DFT results

| crystal | space group | case | method | remark | result | observed |
|---|---|---|---|---|---|---|
| KRbFBr | Pmmm | P = 1 GPa | PBEsol | - | volume per atom 25.4 Å³ per atom | - |
| titanium niobium tantalum oxide TiNb$_{2}$TaO$_{8}$ | Pm | +3.6% biaxial strain parallel to (010), zero out-of-plane strain | PBE | - | N(E) within ~0.4 eV of E$_{F}$ 0.454 states/eV per atom; average in-plane normal stress (+ tensile, − compressive) 10.50 GPa | - |
| hafnium tin sulfide HfSnS$_{4}$ | Cmmm | ε$_{biax}$ = -1% in the (001) plane | LDA | doubtful | N(E) within ~0.2 eV of E$_{F}$ 0.130 states/eV per atom | - |
| calcium magnesium antimonide CaMg$_{2}$Sb$_{2}$ | P-3m1 | - | r2SCAN+D4 | - | volume per atom 28.1 Å³ per atom | volume 28.51 Å³/atom (diffraction) |
| zinc-blende SiGe | F-43m | ε$_{biax}$ = -0.5% in the (001) plane | MACE-MPA-0 (machine-learned potential) | - | frequency of the lowest Γ-point optical mode (negative values denote imaginary frequencies) 318.7 cm-1 | - |
| BaGaGeH | P3m1 | ε$_{biax}$ = +4.5% in the (11-20) plane | PBE | - | frequency of the lowest Γ-point optical mode (negative values denote imaginary frequencies) 76.87 cm-1 | - |
| tin silicide Sn$_{5}$Si$_{9}$ | R3m | - | PBEsol | - | formation energy 0.15 eV/atom | - |
| CuI | P-3m1 | - | r2SCAN+D3(BJ) | - | unit cell dimension a 4.096 Å; unit-cell parameter c 7.193 Å; density ρ 6.051 g/cm^3; nearest-neighbor distance averaged over all atoms 2.576 Å; shortest distance between copper and a neighbouring atom 2.576 Å | CuI (P-3m1): a = 4.15 Å (nanostructure, high-resolution TEM and selected-area electron diffraction); CuI (cubic, F-43m): density 5.62 g/cm³ |
| PdNiGeSi | Pm | sheared by +5.4% between the [100] and [010] axes | WC | - | N(E) within ~0.2 eV of E$_{F}$ 0.264 states/eV per atom | - |
| vanadium tungsten germanide VWGe$_{4}$ | Pmc2$_{1}$ | - | PET-OMat-S (machine-learned potential) | - | K$_{0}$ 144 GPa | - |
| RuCoH3 | Cmcm | - | rSCAN | - | magnetization M 0.54 μB/atom | - |
| AlB$_{5}$N$_{6}$ | Amm2 | P = 6 GPa | PBE0@PBE | - | calculated VBM–CBM gap 3.93 eV | - |